Within r²SCAN+D4, SrMg2AuGa (I4mm) is found to have a density of states within about 0.4 eV of the Fermi energy of 0.555 states/eV per atom.
Within PBEsol, Sn3C2Si7 (Cm) is found to have a calculated band gap of 0.0 eV.
A (100) film of HgTlCl (about 9 Å thick (on the ordered crystal's own axes)) was studied in PBEsol, where its ionization potential (IP) equals 5.1 eV.
Within optB86b-vdW, a (100) slab of GaAl2As3 (Pmn2_1) (4.0 Å film) is found to have an electron affinity of 3.8 eV.
Sr substituting for K in KTaO3 (Pm-3m) (25% Sr) was studied in HSE06, where its calculated widest gap in the density of states around E_F equals 3.710 eV and its calculated HOMO-LUMO gap equals 0.000 eV. When undoped KTaO3 (Pm-3m) is measured, the band gap is 3.5 eV (powder, diffuse reflectance).
YAgAl (P31m) was studied in optPBE-vdW, where its density of states within about 0.4 eV of the Fermi energy equals 0.605 states/eV per atom.
Si at the Al position in Ag5Al (Pmmn) (1 in 4) was studied in r²SCAN, where its average nearest-neighbor distance at the 12-coordinate dopant site equals 2.868 Å and its relative change in volume per atom equals -0.058 %.
Neutral antisite S on the Se sublattice in Sb4SSeTe4 (R3m) (40-atom cell, from the pure elements) was studied in LDA, where its E_f equals 0.0 eV.
Mg2Cd2S3Se (Cm) was studied in HSE06, where its calculated band gap equals 2.8 eV.
Within HLE16, neutral antisite Hg on the I sublattice in a sheet of HgGaTeI (36-atom cell) (remark: doubtful) is found to have a work function φ of 4.9 eV.
Within BEEF-vdW, Nb2Co3Al (P6_3/mmc) is found to have a volume per atom of 13 A^3/atom.
Within SOGGA11-X, Fe2AsPSe2 (P2_1) is found to have a calculated band gap of 2.5 eV.
Within PBEsol, Pb substituting for Al in Rh2PtAl (I-4m2) (1 in 8) is found to have a density of states within about 0.4 eV of the Fermi energy of 1.007 states/eV per atom.
Ru4PdSi5 (P4/mmm) was studied in PET-OMat-S (machine-learned potential), where its formation energy equals -0.5 eV atom⁻¹.
Neutral antisite Sc on the Y sublattice in YScNb2Ge2 (P4mm) (24-atom cell) was studied in r²SCAN, where its mean outward displacement of first-shell atoms from the defect site equals -0.040 Å and its displacement d_max of the most displaced host atom equals 0.058 Å.
Within SOGGA, a (100) slab of Zr4CoPt (I422) (9.7 Å film) is found to have a calculated band gap of 0.0 eV.
Within PBEsol, neutral antisite Sb on the Te sublattice (4-fold site) in a sheet of Sb2Te5 (35-atom cell, Sb-rich) is found to have an E_f of 0.6 eV.
Within HSE06, Ru2PN3 (Pm) is found to have a calculated band gap of 0.0 eV.
Within GFN1-xTB (tight binding), Al substituting for Ge (site 8 of 9) in Ge9C (R3m) (1 in 36) is found to have a density of states within about 0.4 eV of the Fermi energy of 0.135 states/eV per atom.
A (010) slab of CoZnSn (Ama2) (8.1 Å film) was studied in r²SCAN (remark: doubtful: the cells may be in different spin or electronic states, so their differences needn't come from the stated change), where its surface energy γ equals 1.0 J m⁻².
Within r²SCAN, Tl3In3Ga2C6 (Pm) is found to have a formation energy of 1.1 eV atom⁻¹.
Within HSE06, Pb at the Li position (site 1 of 3) in Li5ReO6 (C2/m) (1 in 20) is found to have a calculated widest gap in the density of states around E_F of 1.389 eV, a calculated HOMO-LUMO gap of 1.000 eV, a total magnetization of the cell of 1 μ_B and a maximum local spin moment of 0.365 μ_B.
A two-dimensional structure of RhSbSe4 (C2/m) (2 layers) was studied in N12, where its electron affinity equals 4.5 eV.
Within r²SCAN+rVV10, HfZrC2 (P3m1) is found to have a density of states within about 0.4 eV of the Fermi energy of 0.131 states/eV per atom.